Simulation summary

Crystal & Symmetry & System & Theory & Remark & Result & experiment \\
\hline
MgSn2S2Se & Immm & - & SCAN0 & - & theoretical direct band gap 1.953 eV & - \\
InAlN2 & P3m1 & -1.5% uniaxial strain along [0001] & HSE06 & - & theoretical direct band gap 1.857 eV & Al0.5In0.5N (alloy, wurtzite, P63mc): optical gap 2.56 eV (film, sputtered on sapphire, degenerate n-type 10^20-10^21 cm-3, Burstein-Moss shifted) \\
monoclinic hafnium dioxide & P2_1/c & - & LDA (VWN) & - & theoretical direct band gap 3.973 eV & smallest direct gap 5.61 eV (monoclinic, powder, 300 K, diffuse reflectance) \\
Cu2ZnPbSe4 & I-4 & P = 2 GPa & HISS & doubtful & theoretical direct band gap 0.586 eV & - \\
ordered AgAlSe1.5Te0.5 & C2 & - & MN15 & - & theoretical direct band gap 3.466 eV & - \\
HfPtS4 & P-3m1 & (0001) biaxial strain, ε = -2% & HSE06+D3 & - & theoretical direct band gap 2.273 eV; E(ε) − E(0) 11.23 meV/atom; mean in-plane normal stress in the tension-positive convention -4.377 GPa & - \\
calcium magnesium nitride & P-3m1 & - & DD-RSH-CAM & - & theoretical direct band gap 3.565 eV & band gap 3.25 eV (powder, optical reflectance) \\
AuIrO2 & P63/mmc & on the lattice of AuAlO2 & PBEsol & - & theoretical direct band gap 1.029 eV & - \\
InPOS3 & P1 & - & HSE06 & - & theoretical direct band gap 3.929 eV & - \\
CaMg2Sb2 & P-3m1 & at 4 GPa & GW (G₀W₀@PBE) & - & theoretical direct band gap 2.072 eV & - \\
AlSi2HS & P3m1 & in the GaSi2HS lattice & rev-vdW-DF2 & - & theoretical direct band gap 1.369 eV & - \\
1T-tin(IV) selenide & - & uniaxial [11-20] strain of +1.5% & HSE06+D3(BJ) & - & theoretical direct band gap 1.760 eV; E(ε) − E(0) 1.793 meV/atom; uniaxial stress (tension positive) 1.509 GPa & unstrained SnSe2 (CdI2 type, P-3m1): smallest direct gap 1.97 eV (single crystal, 77 K, allowed direct transitions, optical absorption edge) \\
BaTiNb2O8 & P-3m1 & uniaxial [11-20] strain of +1.5% & r2SCAN & - & theoretical direct band gap 3.369 eV & - \\
AgGaGeSe4 & I-4 & - & GW (G₀W₀@HSE06) & - & theoretical direct band gap 2.585 eV & Ag0.5Ga0.5Ge0.5Se2 (alloy, I-42d): band gap 2.01 eV (UV-Vis diffuse reflectance) \\
MgCu2SnTe4 & I-4 & - & LAK & - & theoretical direct band gap 0.450 eV & - \\
RbLiSnCl6 & P312 & - & DD-r2SCANH & - & theoretical direct band gap 6.757 eV & - \\
1T-SnSSe & - & uniaxial [11-20] strain of +3% & HSE06+D3(BJ) & - & theoretical direct band gap 2.013 eV & - \\
CsCl2 & I4/mmm & - & PBEsol & - & theoretical direct band gap 2.534 eV & - \\
CsLaSeTe & R3m & - & LC-ωPBE & - & theoretical direct band gap 7.476 eV & - \\
ordered Cd0.25Zn0.75S0.5Se0.5 & Cmm2 & - & GLLB-SC & - & theoretical direct band gap 2.363 eV & - \\
AlBN2 & P3m1 & +6.75% [11-20]/[1-100] shear strain & HSE06 & - & theoretical direct band gap 6.134 eV & - \\
Cl & P21/c & - & optB88-vdW & - & theoretical direct band gap 1.761 eV & - \\
BaSr2ZnSi2O8 & P-3m1 & (11-20) biaxial strain, ε = -2.25% & LDA & - & theoretical direct band gap 4.756 eV & - \\
W3Te5S & Cm & - & r2SCAN+rVV10 & - & theoretical direct band gap 1.139 eV & - \\
GaB2N2P & I-4m2 & - & DD-r2SCANH & - & theoretical direct band gap 2.051 eV & - \\
Sn2GeSi & R3m & -1.5% biaxial strain in the (0001) plane & HSE06 & - & theoretical direct band gap 0.624 eV & - \\
Cs3Ag3As2 & R-3m & - & r2SCAN & - & theoretical direct band gap 1.797 eV & - \\
wurtzite beryllium telluride & - & biaxially strained by +2.4% in the (0001) plane, cell otherwise fixed & r2SCAN & - & theoretical direct band gap 2.925 eV & unstrained BeTe (F-43m): smallest direct gap 4.2 eV \\
KMgPCl6 & P312 & - & HSE06 & - & theoretical direct band gap 4.120 eV & - \\
LaTlSSe & P-6m2 & in the YTlSSe lattice & B1WC & - & theoretical direct band gap 2.734 eV & - \\
KPtO6I & P312 & - & SCAN+rVV10 & - & theoretical direct band gap 2.643 eV & - \\
magnesium orthogermanate & Fd-3m & (001) biaxial strain, ε = +1% & TASK & - & theoretical direct band gap 5.210 eV & Mg2GeO4 (spinel, Fd-3m): optical gap 5.1 eV (film, spectroscopic ellipsometry) \\